Computed values

verneite (Al2Ca3Na2F14)
functional: r²SCAN0
calculated least direct gap: 11.00 eV
density: 3.08 g/cm³
energy above competing phases: 1 meV/atom
experimental value: density 2.974 g/cm³ (verneite, from unit cell and empirical formula of natural sample, X-ray density)

Hf5Ca2O12 in #1, spin-unpolarized
functional: GGA-PBE
calculated least direct gap: 4.59 eV

Ru2Ga2Cu3CaO12 in #12
functional: r²SCAN
calculated least direct gap: 0.14 eV

RbIO3 in #160
functional: HSE
calculated least direct gap: 3.78 eV
experimental value: optical gap 4.0 eV (at an unstated temperature)

Bi2Ge7Te10 in #160
functional: HSE
calculated least direct gap: 0.31 eV

RbLi2ScSb2 in P-3m1
functional: HSE
calculated least direct gap: 1.10 eV

Hf2LaKS6 in #12
functional: HSE
calculated least direct gap: 3.16 eV

Tl2TeBr6 in #225
functional: HSE
calculated least direct gap: 2.63 eV
experimental value: Tl2TeBr6 (P4/mnc): optical gap 2.06 eV (optical)

GdLaO3 in #156
functional: r²SCAN
calculated least direct gap: 4.41 eV

In5CuTe8 in #5
functional: HSE
calculated least direct gap: 0.97 eV
calculated band gap with spin-orbit coupling: 0.78 eV
experimental value: In5CuTe8 (alloy, I-42m): band gap 0.94 eV (UV-vis absorption)

RbFeO2 in I-42d
functional: HSE
calculated least direct gap: 4.80 eV
density: 4.21 g/cm³

SnCs2Br2Cl4 in #139
functional: HSE
calculated least direct gap: 3.15 eV

In3NaS4 in #97
functional: HSE
calculated least direct gap: 2.42 eV

Cr2La3Ca3N7 in #146
functional: r²SCAN
calculated least direct gap: 0.41 eV

RuCrBr6 in #189
functional: r²SCAN+U+rVV10
calculated least direct gap: 0.53 eV

AuLiF4 in #15
functional: r²SCAN
calculated least direct gap: 2.70 eV